- SrTaP2O8 (C2/m), -1% biaxial strain in the (001) plane: HSE06 average volume per atom 14 Å^3/atom
- Mg$_{4}$Se$_{3}$Te (No. 8): r2SCAN average volume per atom 28 Å^3/atom
- intermetallic Co$_{2}$Fe$_{3}$ (No. 12), -1.2% biaxial strain parallel to (001): N12 average volume per atom 11 Å^3/atom
- Sc7InN8 (Cmmm): PBEsol average volume per atom 11 Å^3/atom
- hafnium telluride (Hf$_{3}$Te) (No. 221): r2SCAN+SOC average volume per atom 21 Å^3/atom
- Ta$_{3}$NbAs$_{4}$O$_{4}$ (No. 1): r2SCAN+rVV10 average volume per atom 15 Å^3/atom
- Ga$_{4}$PAsSb$_{2}$ (No. 25), +1.5% axial strain in the [010] direction: AM05 average volume per atom 26 Å^3/atom
- Cu3VO3Te (R3m): LDA+U average volume per atom 16 Å^3/atom
- Ca4NPTe (Cmcm): MACE-MPA-0 (machine-learned potential) average volume per atom 24 Å^3/atom
- PtCu3 (Pm-3m): r2SCAN average volume per atom 13 Å^3/atom
- SnS2 (P42/nmc): r2SCAN+rVV10 average volume per atom 26 Å^3/atom
- Sn2GePb5 (P3m1): PET-OMat-S (machine-learned potential) average volume per atom 39 Å^3/atom
- niobium trialuminide (No. 123): HISS average volume per atom 17 Å^3/atom
- barium lead fluoride (BaPb$_{2}$F$_{6}$) (No. 71): SevenNet-0 (machine-learned potential) average volume per atom 19 Å^3/atom
- Mg3InGe8 (R-3m): r2SCAN average volume per atom 22 Å^3/atom
- Sn$_{2}$C$_{9}$Si (No. 156): HISS average volume per atom 10 Å^3/atom
- SnGe$_{3}$S$_{4}$ (No. 6), -2.4% biaxial strain parallel to (001): r2SCAN+rVV10 average volume per atom 21 Å^3/atom
- CdZn3Se4 (R3m): Stillinger-Weber (force field) average volume per atom 24 Å^3/atom
- molybdenum, -1.6% biaxial strain parallel to (110): PET-OMAD-S (machine-learned potential) average volume per atom 15 Å^3/atom; vs measured: unstrained Mo (Im-3m): volume = 15.57 Å³/atom (diffraction)
- barium silver gold oxide (Ba$_{2}$AgAuO$_{4}$) (No. 12): MACE-MPA-0 (machine-learned potential) average volume per atom 19 Å^3/atom
- K2Na2Mg3ZnP4 (Fmm2): mBEEF average volume per atom 23 Å^3/atom
- indium aluminum oxide (InAlO$_{3}$) (No. 161): LDA average volume per atom 10 Å^3/atom
- Cs$_{2}$H$_{2}$SSe (No. 6): optB88-vdW (remark: doubtful: it relaxed to a cell whose proportions differ from the given one's by over 8%) average volume per atom 31 Å^3/atom
- intermetallic MoRu$_{4}$Al$_{3}$ (No. 123): SevenNet-0 (machine-learned potential) average volume per atom 14 Å^3/atom